Simulation summary

Calculations on SSe2 (P21) (at 4 GPa) with DD-r2SCANH yield a calculated smallest direct gap of 1.860 eV.
Calculations on CuO3V (Im-3) (+1.6% biaxial strain in the (111) plane, other dimensions held) with DFT-PBEsol yield a density of states within about 0.4 eV of the Fermi level of 0.590 states/eV per atom, an energy relative to the unstrained cell of 6.974 meV/atom and a mean in-plane stress, positive in tension of 8.019 GPa.
With DFT (r2SCAN), we obtain for Mn4NiPd (Amm2) a density of states within about 0.2 eV of the Fermi level of 1.080 states/eV per atom.
With DFT-PBEsol, we obtain for Co3Pt2Si5 (P4/mmm) (remark: without LO-TO splitting) a top optical phonon of 406 cm-1.
With LAK, we obtain for AsCa4Cs4PSb2 (Aem2) a calculated smallest direct gap of 2.071 eV.
Calculations on Hg4Se7TeZn4 (P3m1) with BLYP yield an energy of formation of -0.54 eV/atom.
Calculations on anticotunnite magnesium silicide with SOGGA yield a volume of 19.3 Å³/atom. Experimentally, Mg2Si (Fm-3m) has a volume of 21.22 Å³/atom (diffraction).
Calculations on Ag2BaSe2SiTe2 (Fmm2) with DFT (r2SCAN) yield an energy of formation of -0.77 eV/atom.
Calculations on BaF6RbRh (F-43m) with DFT-PBEsol yield a Poisson's ratio (Hill average) of 0.298, a longitudinal speed of sound in a polycrystal of 3.543 km/s, a transverse speed of sound in a polycrystal of 1.901 km/s and an elastic Debye temperature of 254.1 K.
Calculations on LaCrO3 (Imma) with DFT-PBEsol yield a net moment of 0.00 μB/atom.
With SCAN+rVV10, we obtain for Fe2NbNi5 (I4/mmm) (remark: doubtful: it includes the strain energy of another functional's geometry) an energy of formation of -0.05 eV/atom.
With hybrid DFT (HSE06), we obtain for lithium ytterbium sulfide (LiYbS2) (R-3m) (remark: 4f levels left out) a calculated smallest direct gap of 4.206 eV and a hole mass (harmonic mean over directions) of 0.792 m_e.